Simulation summary

Task: estimate the GGA-PBE result for monoclinic ordered ZnGa₀.₅Al₁.₅O₄ (Cm, no. 8) (uniaxial strain ε = -1% along [001]).
Answer: a 17.38 Å, b-axis lattice constant 3.137 Å, c-axis lattice parameter 5.347 Å, D_calc 4.692 g/cc, mean NN distance 1.919 Å and minimum distance from Ga to its nearest neighbors 1.830 Å

Task: estimate the r²SCAN result for orthorhombic SrZrO₃ (Pnma, no. 62).
Answer: a 5.844 Å, b-axis lattice constant 8.218 Å, c-axis lattice parameter 5.801 Å, D_calc 5.408 g/cc, mean NN distance 2.187 Å and d_min(Zr–any atom) 2.101 Å
Measurements on it find a = 4.101 Å (perovskite, on the paper's own axes) and a density of 5.48 g/cm³.

Q: What does rev-vdW-DF2 give for FeNbTe4 (Pm)?
A: The a is 6.232 Å, the b-axis lattice constant is 3.638 Å, the c-axis lattice parameter is 12.96 Å, the D_calc is 7.450 g/cc, the mean NN distance is 2.655 Å and the angle between the a and c axes of the conventional cell is 90.15 degrees.

Task: estimate the LDA result for rhombohedral Pb₂ZrSnO₆ (R3m, no. 160) (pressurized to 7.5 GPa).
Answer: a 5.699 Å, c-axis lattice parameter 14.07 Å, D_calc 9.063 g/cc, mean NN distance 2.087 Å, minimum distance from Pb to its nearest neighbors 2.443 Å and distance from Pb to its farthest first-shell neighbor 2.478 Å

Q: What does GGA-PBE give for tetragonal SmCr₄Ge₂ (I4/mcm, no. 140)?
A: The a is 7.837 Å and the c-axis lattice parameter is 7.471 Å.

Q: What does GGA-PBE give for tetragonal CoPtNi₂Al₄ (I4/mmm, no. 139) (-1% isotropic strain within the (001) plane)?
A: The a is 5.875 Å, the c-axis lattice parameter is 5.896 Å, the D_calc is 7.824 g/cc, the mean NN distance is 2.547 Å, the minimum distance from Co to its nearest neighbors is 2.547 Å and the distance from Co to its farthest first-shell neighbor is 2.547 Å.

Q: What does GGA-PBE give for lautite (CuAsS) (Pnma)?
A: The a is 11.43 Å, the b-axis lattice constant is 3.830 Å, the c-axis lattice parameter is 5.471 Å, the D_calc is 4.729 g/cc and the mean NN distance is 2.299 Å.
As measured, CuAsS (Pnma) has a = 11.347, b = 3.753, c = 5.453 Å (298 K, diffraction, on the paper's own axes). As measured, CuAsS (lautite, Pna21) has a density of 4.9 g/cm³ (measured).

Q: What does GGA-PBE give for orthorhombic Pt₃In₃Sn₂ (Pmm2, no. 25) (-0.5% isotropic strain within the (100) plane) (remark: doubtful: the k-mesh, or the interpolation on it, may be too coarse)?
A: The a is 3.042 Å, the b-axis lattice constant is 8.582 Å, the c-axis lattice parameter is 7.053 Å, the D_calc is 10.53 g/cc, the mean NN distance is 2.792 Å and the minimum distance from In to its nearest neighbors is 2.767 Å.

Q: What does GGA-PBE give for alpha-MnTe (P63/mmc) (-2% biaxial strain in the (0001) plane)?
A: The a is 4.005 Å, the c-axis lattice parameter is 6.516 Å, the D_calc is 6.697 g/cc, the mean NN distance is 2.829 Å, the minimum distance from Mn to its nearest neighbors is 2.829 Å and the distance from Mn to its farthest first-shell neighbor is 3.258 Å.
Measurements on unstrained MnTe (NiAs type, P63/mmc) find a = 4.158 Å. Measurements on unstrained MnTe (hexagonal, P63/mmc) find a density of 6 g/cm³ (298 K).

Q: What does GGA-PBE give for Fe2Ga3Al3 (P2/m) (+1.5% biaxial strain in the (001) plane)?
A: The a is 6.370 Å, the b-axis lattice constant is 6.578 Å, the c-axis lattice parameter is 6.221 Å, the D_calc is 5.119 g/cc, the mean NN distance is 2.389 Å and the minimum distance from Fe to its nearest neighbors is 2.357 Å.

Q: What does rev-vdW-DF2 give for trigonal PbSi₅C₅Sn (P3m1, no. 156) (-0.8% isotropic strain within the (0001) plane)?
A: The a is 3.096 Å, the c-axis lattice parameter is 19.48 Å, the D_calc is 5.407 g/cc, the mean NN distance is 1.997 Å, the minimum distance from Sn to its nearest neighbors is 2.248 Å and the distance from Sn to its farthest first-shell neighbor is 2.248 Å.

Task: estimate the GGA-PBEsol result for hexagonal IrRhCu₆ (P6̄m2, no. 187) (pressurized to 8 GPa).
Answer: a 5.116 Å, c-axis lattice parameter 4.138 Å, D_calc 11.97 g/cc, mean NN distance 2.531 Å, minimum distance from Rh to its nearest neighbors 2.556 Å and distance from Rh to its farthest first-shell neighbor 2.558 Å

Q: What does GGA-PBE give for trigonal Pb₃STe₂ (P3̄m1, no. 164)?
A: The a is 4.509 Å, the c-axis lattice parameter is 11.05 Å, the D_calc is 7.756 g/cc and the mean NN distance is 3.156 Å.

Q: What does GGA-PBEsol give for TaVO5 (I4mm) (at 2 GPa)?
A: The a is 5.083 Å, the c-axis lattice parameter is 9.076 Å, the D_calc is 4.417 g/cc, the mean NN distance is 1.790 Å, the minimum distance from Ta to its nearest neighbors is 1.868 Å and the distance from Ta to its farthest first-shell neighbor is 1.918 Å.

Q: What does LDA give for trigonal Pb₃S₂Se (P3̄m1, no. 164) (+1.6% isotropic strain within the (0001) plane)?
A: The a is 4.251 Å, the c-axis lattice parameter is 10.06 Å, the D_calc is 8.066 g/cc, the mean NN distance is 2.959 Å, the minimum distance from S to its nearest neighbors is 2.946 Å and the distance from S to its farthest first-shell neighbor is 2.948 Å.

Task: estimate the GGA-PBE result for HfZrTi2S8 (Cmm2).
Answer: a 8.495 Å, b-axis lattice constant 8.505 Å, c-axis lattice parameter 7.143 Å, D_calc 4.002 g/cc, mean NN distance 2.397 Å and minimum distance from S to its nearest neighbors 2.332 Å

Q: What does r²SCAN give for orthorhombic Ag₅CuSn₂ (Pmm2, no. 25) (uniaxial strain ε = -3% along [100])?
A: The a is 4.577 Å, the b-axis lattice constant is 5.992 Å, the c-axis lattice parameter is 5.249 Å, the D_calc is 9.693 g/cc, the mean NN distance is 2.851 Å and the minimum distance from Cu to its nearest neighbors is 2.816 Å.

Q: What does r²SCAN give for monoclinic TiIrSi₂ (P2₁/m, no. 11) (+2% isotropic strain within the (001) plane)?
A: The a is 4.779 Å, the b-axis lattice constant is 4.061 Å, the c-axis lattice parameter is 6.041 Å, the D_calc is 8.533 g/cc, the mean NN distance is 2.454 Å and the minimum distance from Ir to its nearest neighbors is 2.443 Å.

Task: estimate the LDA result for tetragonal BaPbZr₂O₆ (P4/mmm, no. 123) (uniaxial strain ε = -1.5% along [110]).
Answer: a 4.122 Å, c-axis lattice parameter 8.290 Å, D_calc 7.347 g/cc, mean NN distance 2.226 Å, minimum distance from Zr to its nearest neighbors 2.051 Å and distance from Zr to its farthest first-shell neighbor 2.094 Å

Q: What does GGA-PBEsol give for monoclinic PdNiSi₂ (P2₁/m, no. 11)?
A: The a is 5.321 Å, the b-axis lattice constant is 3.416 Å, the c-axis lattice parameter is 5.824 Å, the D_calc is 6.941 g/cc, the mean NN distance is 2.327 Å and the angle between the a and c axes of the conventional cell is 90.47 degrees.

Q: What does GGA-PBE give for monoclinic RhCu₂Al₆ (C2/m, no. 12) (uniaxial strain ε = -2% along [100])?
A: The a is 8.015 Å, the b-axis lattice constant is 6.008 Å, the c-axis lattice parameter is 6.599 Å, the D_calc is 4.382 g/cc, the mean NN distance is 2.504 Å and the minimum distance from Al to its nearest neighbors is 2.504 Å.

Task: estimate the GGA-PBEsol result for tetragonal TiTaCo₃Al₃ (P4̄m2, no. 115).
Answer: a 3.712 Å, c-axis lattice parameter 7.667 Å, D_calc 7.649 g/cc and mean NN distance 2.609 Å

Q: What does GGA-PBE give for orthorhombic Ba₃Ti₂SnO₉ (Amm2, no. 38)?
A: The a is 4.081 Å, the b-axis lattice constant is 17.29 Å, the c-axis lattice parameter is 5.768 Å, the D_calc is 6.286 g/cc and the mean NN distance is 2.151 Å.

Task: estimate the GGA-PBEsol result for trigonal ordered CuIn₀.₅Ga₀.₅O₂ (P3̄m1, no. 164) (+2.4% isotropic strain within the (0001) plane).
Answer: a 3.213 Å, c-axis lattice parameter 11.39 Å, D_calc 6.124 g/cc, mean NN distance 1.902 Å, minimum distance from In to its nearest neighbors 2.162 Å and distance from In to its farthest first-shell neighbor 2.162 Å

Task: estimate the r²SCAN result for TiV2NbO8 (Cmmm) (+2.4% biaxial strain in the (100) plane).
Answer: a 6.471 Å, b-axis lattice constant 6.705 Å, c-axis lattice parameter 6.061 Å, D_calc 4.681 g/cc, mean NN distance 1.971 Å and minimum distance from Ti to its nearest neighbors 1.950 Å

Task: estimate the GGA-PBEsol result for rhombohedral ordered Na₀.₅Li₀.₅SbF₆ (R3̄m, no. 166).
Answer: a 5.679 Å, c-axis lattice parameter 28.69 Å, D_calc 3.116 g/cc and mean NN distance 1.935 Å

Task: estimate the GGA-PBEsol result for 4H-SiC (uniaxial strain ε = +1% along [0001]).
Answer: a 3.075 Å, c-axis lattice parameter 10.18 Å, D_calc 3.197 g/cc, mean NN distance 1.887 Å, minimum distance from Si to its nearest neighbors 1.886 Å and distance from Si to its farthest first-shell neighbor 1.908 Å
In experiments on unstrained SiC (4H, P63mc), a = 3.074, c = 10.061 Å and the density is 3.21 g/cm³.

Q: What does LDA give for monoclinic ordered Sn₀.₂₅Si₀.₇₅O₂ (C2, no. 5)?
A: The a is 6.980 Å, the b-axis lattice constant is 6.922 Å, the c-axis lattice parameter is 7.045 Å, the D_calc is 3.229 g/cc, the mean NN distance is 1.641 Å and the angle between the a and c axes of the conventional cell is 90.21 degrees.

Task: estimate the GGA-PBEsol result for triclinic BiTaO₄ (pressurized to 5 GPa).
Answer: a 5.493 Å, b-axis lattice constant 7.547 Å, c-axis lattice parameter 7.655 Å, D_calc 9.735 g/cc, mean NN distance 1.998 Å and average nearest-neighbor distance at the 6-coordinate Ta site 1.978 Å
As measured, BiTaO4 (P-1) has a = 5.588 Å (neutron powder diffraction, on the paper's own axes). As measured, BiTaO4 (phase not stated) at ambient pressure has a density of 9.149 g/cm³ (from XRD lattice parameters).

Q: What does GGA-PBEsol give for orthorhombic ordered Ni₂Ge₀.₂₅Si₀.₇₅ (Imm2, no. 44) (pressurized to 4 GPa)?
A: The a is 3.875 Å, the b-axis lattice constant is 9.810 Å, the c-axis lattice parameter is 6.719 Å, the D_calc is 8.146 g/cc and the mean NN distance is 2.299 Å.

Task: estimate the r²SCAN result for hexagonal ordered Na₀.₅Li₀.₅Se (P6₃/mmc, no. 194).
Answer: a 4.488 Å, c-axis lattice parameter 10.22 Å, D_calc 3.498 g/cc and mean NN distance 2.681 Å

Q: What does GGA-PBEsol give for Cu4SbAs (P4mm)?
A: The a is 3.867 Å, the c-axis lattice parameter is 5.946 Å, the D_calc is 8.420 g/cc, the mean NN distance is 2.506 Å, the minimum distance from As to its nearest neighbors is 2.523 Å and the distance from As to its farthest first-shell neighbor is 2.736 Å.